Computed values

C$_{8}$H$_{4}$Cl$_{2}$N$_{2}$ (C2/c, No. 15) | PBEsol0 | calculated lowest direct band-gap energy E$_{dir}$: 4.294 eV
Mg$_{2}$Zn$_{3}$S$_{2}$Se$_{3}$ (Imm2, No. 44), (010) plane strained biaxially by +2%, remaining dimensions unchanged | DFT-HSE06 | calculated lowest direct band-gap energy E$_{dir}$: 2.744 eV | reciprocal of the direction-averaged inverse hole effective mass: 0.497 m_0 | total energy per atom referenced to zero strain: 7.851 meV/atom | mean in-plane stress (negative in compression): 2.624 GPa
PbGe$_{2}$Cl$_{6}$ (C2/m, No. 12), ε_[100] = -3%, uniaxial | DFT-HSE06 | calculated lowest direct band-gap energy E$_{dir}$: 3.738 eV | reciprocal of the direction-averaged inverse hole effective mass: 2.345 m_0
Al6Si5 (R-3c), -1% uniaxial strain along [0001] | GW (G0W0@HSE06) | calculated lowest direct band-gap energy E$_{dir}$: 1.303 eV
β-quartz silicon dioxide | GW (G0W0@PBE) | calculated lowest direct band-gap energy E$_{dir}$: 8.952 eV; vs lab value: SiO2 (P42/mnm): optical gap = 8.75 eV (single crystal, 290 K, optical absorption threshold)
HfGeN$_{2}$O (I4mm, No. 107) | DFT (LDA) | calculated lowest direct band-gap energy E$_{dir}$: 0.920 eV
ZnSnSSe (P6$_{3}$mc, No. 186), under biaxial strain of +0.5% in the (0001) plane | r2SCAN+rVV10 | calculated lowest direct band-gap energy E$_{dir}$: 1.191 eV
carbon dioxide (Pnma, No. 62), under 2 GPa | rev-vdW-DF2 | calculated lowest direct band-gap energy E$_{dir}$: 6.653 eV